Simulation summary

ordered In₀.₅Ga₀.₅As (space group P3m1, No. 156) by PW91 -> volume 27 Å³/atom
Ag2CO3 (space group P21/m) by vdW-DF-C09 -> calculated minimum direct energy gap 1.216 eV
ordered CsPbBr₁.₅I₁.₅ (space group Pmmm, No. 47), at 2 GPa by DFT (PBEsol) -> calculated bandgap energy 0.8 eV; vs lab value: CsPbBr1.5I1.5 (alloy, Pnma): band gap 2.17 eV (film, 295 K, optical absorption)
ceria (cerium dioxide), +2% uniaxial strain along [110], other dimensions held by HSE06 hybrid DFT -> calculated minimum direct energy gap 3.521 eV; vs lab value: unstrained CeO2 (cubic fluorite, Fm-3m): smallest direct gap 3.27 eV (powder, UV-vis absorption)
ordered SnSe₀.₇₅S₀.₂₅ (space group Pm3̄m, No. 221) by DFT (PBE) -> density 5.704 g/cm3, mean nearest-neighbour distance 3.003 Å, lattice parameter a 6.005 Å, ⟨d⟩ from the Sn site to its 6 NNs 3.003 Å
LaSr₂NbO₆ (space group P4/mmm, No. 123) by r2SCAN meta-GGA -> calculated bandgap energy 0.0 eV
CaF2 (space group Fm-3m), -3% biaxial strain in the (001) plane by DFT (PBEsol) -> volume 13 Å³/atom; vs lab value: unstrained CaF2 (Fm-3m): volume 13.59 Å³/atom (diffraction)
SnMoSe₄ (space group P3̄m1, No. 164) by PBE+D3(BJ) -> density of states N(E) averaged over approximately EF ± 0.4 eV 0.279 states/eV per atom
CoFe (space group R3̄m, No. 166), -1.5% uniaxial strain along [0001] by MEAM (force field) -> volume 11 Å³/atom; vs lab value: unstrained CoFe (Pm-3m): volume 11.66 Å³/atom (diffraction)
ordered Cs₂Hf₀.₅Ti₀.₅Cl₆ (space group R3̄m, No. 166), at 4 GPa by DFT (PBEsol) -> lattice parameter a 6.828 Å, lattice parameter c 33.41 Å, density 4.370 g/cm3, mean nearest-neighbour distance 2.598 Å, shortest Cs nearest-neighbour distance 3.391 Å, longest Cs bond length in the first coordination shell 3.434 Å
hafnium orthosilicate (HfSiO₄) (space group I4₁/amd, No. 141) by DFT (PBEsol) -> calculated minimum direct energy gap 5.507 eV
orthorhombic iridium monosilicide, at 7.5 GPa by MS2 -> density of states N(E) averaged over approximately EF ± 0.2 eV 0.349 states/eV per atom